{"formula": "potassium sulfide", "sg": "Fm-3m, cubic", "xc": "BEEF-vdW", "calculated direct band gap [eV]": 2.43}
{"formula": "gray arsenic", "experiment": "bulk modulus = 63.1 GPa (298 K)", "xc": "r2SCAN0", "remark": "it relaxed far from the starting structure", "K_0 [GPa]": 21}
{"formula": "KTA (potassium titanyl arsenate)", "xc": "revPBE+D3", "heat of formation [eV atom⁻¹]": -2.08}
{"formula": "C49 zirconium disilicide", "experiment": "a = 3.72, b = 14.76, c = 3.67 Å (diffraction, on the paper's own axes)", "xc": "HSE06", "unit-cell parameter a [Å]": 3.699, "lattice constant b [Å]": 14.673, "lattice parameter c [Å]": 3.653}
{"formula": "γ′-tetrairon nitride", "experiment": "a = 3.795 Å", "xc": "r2SCAN+D3", "unit-cell parameter a [Å]": 3.779}
{"formula": "plattnerite (lead dioxide)", "experiment": "optical gap = 1.7 eV (β)", "xc": "r2SCAN0", "calculated E_gap [eV]": 1.19}
{"formula": "alpha-Bi2O2(SeO3)", "sg": "Aem2", "xc": "revPBE", "remark": "of the electrons alone, at long wavelengths", "refractive index n": 2.13, "refractive index anisotropy (Δn)": 0.227}
{"formula": "aluminum antimonide", "case": "after r2SCAN+rVV10 structural relaxation", "experiment": "refractive index = 3.4 (approximate)", "xc": "r²SCAN", "remark": "of the electrons alone, at long wavelengths", "refractive index n": 3.19, "refractive index anisotropy (Δn)": 0.000}
{"formula": "WB4", "sg": "P63/mmc", "xc": "r2SCANh", "single-crystal elastic constant C33 [GPa]": 1044, "single-crystal elastic constant C44 [GPa]": 182, "single-crystal elastic constant C66 [GPa]": 234}
{"formula": "Ga4SnSe7", "sg": "Pc, monoclinic", "case": "after r2SCAN+rVV10 structural relaxation", "experiment": "band gap = 2.55 eV", "xc": "G0W0 and the Wannier-Mott model, for the lowest exciton, which may be dark or indirect", "remark": "estimated for the indirect exciton, with the direct one at 3.01 eV, and with the binding by the Wannier–Mott model", "calculated optical bandgap (E_g^opt) [eV]": 2.94}
{"formula": "MnP-type PdGe", "sg": "Pnma", "experiment": "a = 5.782, b = 3.481, c = 6.259 Å (diffraction, on the paper's own axes)", "xc": "r2SCAN+D4", "unit-cell parameter a [Å]": 5.748, "lattice constant b [Å]": 3.558, "lattice parameter c [Å]": 6.252}
{"formula": "rhombohedral boron carbide", "experiment": "Debye temperature = 1480 K (polycrystal, from elastic constants, ultrasonic pulse-echo overlap)", "xc": "r2SCANh", "θ_D [K]": 1481}
{"formula": "lacunar spinel GaV4Se8", "sg": "F-43m, cubic", "experiment": "GaV4Se8 (rhombohedral lacunar spinel, R3m): saturation moment per atom = 0.06462 μB (single crystal, in a saturating field, SQUID magnetometry)", "xc": "vdW-DF2", "net magnetic moment μ [μB/atom]": 0.38}
{"formula": "PdSn2", "sg": "I41/acd", "experiment": "a = 6.491, c = 24.353 Å (diffraction)", "xc": "rVV10", "unit-cell parameter a [Å]": 6.658, "lattice parameter c [Å]": 25.157}
{"formula": "thortveitite-type manganese pyrophosphate", "experiment": "volume = 11.45 Å³/atom (diffraction)", "xc": "BLYP", "atomic volume [Å^3/atom]": 12.1}
{"formula": "La5Si3", "sg": "I4/mcm, tetragonal", "xc": "r2SCANh", "net magnetic moment μ [μB/atom]": 0.03}